formula & symmetry & system & theory & remark & result & observed \\
\hline
TiZnTe4 & P2/m, no. 10 & - & DFT (PBEsol) & - & average DOS within approximately ±0.2 eV of the Fermi level 0.433 states/eV per atom & - \\
Be2BiI & P3m1 & (11-20) surface, 10.3 Å film & HSE06+D3(BJ) & doubtful: the cells may differ in a second way, such as a distortion that only some of them made, so their differences needn't come from the stated change & electron affinity χ 3.21 eV & - \\
Na3Sc3Ag6As4P2 & P321, no. 150 & point defect Ag_As^{×} (next to 6 Ag and 3 Na), 36-site supercell, all Δμ = 0 relative to the elemental phases & DFT-LDA & doubtful: it includes the strain energy of another functional's geometry & defect formation energy 1.04 eV & - \\
rock-salt zirconium(IV) carbide & Fm-3m, no. 225 & - & DFT (PBEsol) & - & average DOS within approximately ±0.4 eV of the Fermi level 0.163 states/eV per atom; GH 170.3 GPa; Young's modulus (Voigt–Reuss–Hill average) 412.2 GPa; single-crystal elastic constant C11 496.5 GPa; single-crystal elastic constant C12 107.5 GPa; single-crystal elastic constant C44 155.8 GPa & shear modulus 173 GPa (face-centred cubic), Young's modulus 400 GPa (B1), C11 472 GPa (cubic, single crystal, 298 K), C12 100 GPa (rock salt (B1)), C44 160 GPa (roughly, at room temperature, from phonon dispersion curves) \\